Simulation summary

ordered Hg0.5Cd0.5O (101) (Pnnm)
functional: r²SCAN+rVV10
specific surface energy: 0.8 J/m^2

Cu2HgBeO5 (C2/m)
functional: r²SCAN+rVV10
formation energy from the elements: -1.0 eV per atom

Ca2La2O5 (C2/m)
functional: r2SCAN meta-GGA
theoretical density: 5.03 g/cm^3
ΔE vs. competing phases: 100 meV per atom
E_coh: 6.29 eV per atom

InAlO (P3)
functional: r2SCAN meta-GGA
average volume per atom: 16 Å^3/atom

CaMg3S4 (I-42m)
functional: r2SCAN meta-GGA
net magnetization: 0.0 μB/atom

In2C (Pma2)
functional: r2SCAN meta-GGA
net magnetization: 0.0 μB/atom

CsK6NaGe4Si4 (P21/c)
functional: r2SCAN meta-GGA
formation energy from the elements: -0.2 eV per atom

TaNb3N6 (Pmc21)
functional: r2SCAN meta-GGA
formation energy from the elements: -1.2 eV per atom

kagome FeSn (30-31)
functional: r2SCAN meta-GGA
vacuum work function: 4.3 eV
experimental value: FeSn (hexagonal kagome (alternating Fe3Sn and Sn2 layers), P6/mmm): work function 4.1 eV (film, (0001) face, secondary electron cut-off photoemission)

MnIr3 (10-10) (P63/mmc)
functional: r2SCAN meta-GGA
specific surface energy: 2.4 J/m^2

Sr5CaRu3H18 (Imm2)
functional: r2SCAN meta-GGA
shear modulus G: 35 GPa
Young's modulus of elasticity: 87 GPa

Co4Sn (R-3m)
functional: r2SCAN meta-GGA
largest atomic magnetic moment: 1.98 μ_B
saturation magnetisation μ_0M_s: 1.30 T
magnitude of the spin polarization at the Fermi level: 68 %
lowest energy among non-FM spin configurations, referenced to FM: 46 meV per magnetic atom